We ran hybrid DFT (HSE06) on LaNiAl4Ge2(10-10) (R-3m, #166) (d_slab = 4.7 Å) and found that its electronic DOS in a window of about ±0.2 eV centered on the Fermi energy is 0.372 states/eV per atom.

We ran PET-MAD-S 1.6 (machine-learned potential) on a neutral Ga vacancy in BaIr2GaSn (P4/nmm) (30-atom cell, from the pure elements) and found that its defect formation enthalpy ΔHf is 2.6 eV.

When Sn3Ge3Se5Te (P1, #1) is calculated with r²SCANh, the theoretical max. energy gap near EF is 0.581 eV and the theoretical HOMO-LUMO gap is 0.581 eV.

We ran SG4 on the (110) surface of Y2PtAl (P4/mmm) (5.0 Å film) and found that its E_vac − EF is 3.4 eV.

When Se substituting for O (next to 1 Ir) in Ba2IrO4 (I4/mmm) (1 in 20) is calculated with r²SCAN+D3(BJ), the ΔE_sub is 3.0 eV.

We ran r²SCAN+rVV10+SOC on a two-dimensional crystal of Sb6S4Te5 (Cm, #8) (1 monolayer) (remark: doubtful) and found that its ionization potential (IP) is 5.2 eV.

We ran hybrid DFT (HSE06) on Mg3Zn2In(1 1 0) (P4/mmm, #123) (d_slab = 9.2 Å) and found that its theoretical E_gap is 0.0 eV.

We ran MACE-MPA-0 (machine-learned potential) on Rh_Ir (site 1 of 2) in NbWIr3Co3 (Amm2, #38) (1-in-12 replacement) and found that its ΔE_sub is 0.2 eV.

We ran rev-vdW-DF2 on Ti4IrRh (P4/mmm, #123) and found that its theoretical E_gap is 0.0 eV.

When In2Al2P3As(11-20) (P3m1, #156) (d_slab = 6.1 Å) is calculated with DFT (r2SCAN), the ionization potential (IP) is 5.8 eV.

When Cu_Al in Ti3Al (P63/mmc, #194) (1-in-12 replacement) is calculated with DFT (PBEsol) (remark: doubtful), the ΔE_sub is 1.4 eV.

When FeCo4Pd2Pt3 (Pmm2) is calculated with PBEsol+DMFT, the largest lasting magnetic moment of any d shell in the paramagnetic regime is 2.698 μB and the maximum short-time (τ = 0) d-shell moment is 2.886 μB.

We ran N12 on Zn substituting for Mg in Mg2MnRh3 (P4/mmm) (1 in 8) and found that its electronic DOS in a window of about ±0.4 eV centered on the Fermi energy is 0.796 states/eV per atom, its total spin moment per cell is 0.062 μB and its maximum local spin moment is 3.249 μB.

We ran DFT (PBEsol) on Mn_Ni (site 4 of 4) in Ru4IrNi2 (P3m1, #156) (25% Mn doping) and found that its lattice parameter a is 2.662 angstrom, its lattice parameter c is 29.02 angstrom, its mean dopant–neighbour distance over the 12 closest atoms is 2.578 angstrom and its change in cell volume per atom is -0.142 %.

When AlGeO3 (P-31m, #162) is calculated with DFT (r2SCAN), the hole effective mass (harmonic mean over directions) is 0.686 mₑ.

When Mo2CrRuN4(11-20) (P3m1, #156) (d_slab = 4.2 Å) is calculated with DFT-LDA (remark: doubtful: it includes the strain energy of another functional's geometry), the surface energy per unit area is 2.7 J/m2.

When CuAl2Se3I (Cm, #8) is calculated with DFT (r2SCAN), the shortest interatomic distance d_min is 2.391 angstrom.

When CsAuF6(11-20) (R-3m, #166) (d_slab = 12.1 Å) is calculated with TM, the ionization potential (IP) is 8.7 eV.

When Cs5KH4F2 (C2/m) is calculated with hybrid DFT (HSE06), the D_calc is 3.516 g cm⁻³, the mean NN distance is 2.963 angstrom, the lattice parameter a is 7.577 angstrom, the lattice constant b is 13.09 angstrom, the lattice parameter c is 7.562 angstrom and the cell angle beta (conventional cell) is 110.1 degrees.

We ran r²SCAN-L on Ir_Ti^{0} in TiTaIr2 (P4/mmm, #123) (pure-element reservoirs, 32-atom supercell) (remark: doubtful: it includes the strain energy of another functional's geometry) and found that its defect formation enthalpy ΔHf is 0.5 eV.

We ran r²SCAN+rVV10 on Ni substituting for Co in Sc3CoIn (P63/mmc) (1 in 6) and found that its electronic DOS in a window of about ±0.4 eV centered on the Fermi energy is 0.762 states/eV per atom.

We ran DFT (PBEsol) on Al_In (site 2 of 2) in Au15AgIn4 (P4/mmm, #123) (1-in-8 replacement) and found that its ΔE_sub is -0.4 eV.

We ran DFT (r2SCAN) on a slab model of the (10-10) surface of Ba2YS3 (around 14 Å in thickness, indices relative to the ordered structure's axes, outermost Ba exchanged for Sr) and found that its electronic DOS in a window of about ±0.2 eV centered on the Fermi energy is 0.317 states/eV per atom.

We ran DFT (PBEsol) on Cs2Fe2IBr5 (Cm) and found that its D_calc is 4.270 g cm⁻³, its mean NN distance is 2.657 angstrom, its lattice parameter a is 12.42 angstrom, its lattice constant b is 9.441 angstrom, its lattice parameter c is 6.012 angstrom and its cell angle beta (conventional cell) is 94.07 degrees.

We ran DFT (PBEsol) on AgMnSe2 (P-3m1, #164) (remark: without LO-TO splitting) and found that its ω_max(Γ) is 207 cm⁻¹.

We ran MACE-MPA-0 (machine-learned potential) on Mg2ZrO4 (C2/m, #12) and found that its frequency of the lowest Γ-point optical mode (negative values denote imaginary frequencies) is 120.3 cm⁻¹.

We ran DFT (PBEsol) on VNiGa (P63/mmc, #194) and found that its electronic DOS in a window of about ±0.2 eV centered on the Fermi energy is 1.018 states/eV per atom.

When the (110) surface of Ag3TeSe4 (Pmn21) (11.0 Å film) is calculated with DFT (r2SCAN), the E_vac − E_CBM is 5.2 eV.

When Sb_Se (next to 3 W) in WMoS2Se2 (P3m1, #156) (12.5% Sb doping) is calculated with HSE06+D3(BJ), the theoretical max. energy gap near EF is 0.756 eV and the theoretical HOMO-LUMO gap is 0.000 eV. When WMoS2Se2 (alloy, P63/mmc) is measured, the optical gap is 1.74 eV (nanostructure, UV-Vis absorbance).

We ran r²SCAN-L on InGa3N2As2 (Cmm2, #35) and found that its electronic DOS in a window of about ±0.4 eV centered on the Fermi energy is 0.119 states/eV per atom.

We ran MACE-MPA-0 (machine-learned potential) on Mo2Ni (I4/mcm, #140) and found that its formation energy per atom is 0.1 eV/atom.

When Cl_Ge in hexagonal-diamond Ge (1-in-36 replacement) is calculated with DFT-LDA, the theoretical HOMO-LUMO gap is 0.000 eV.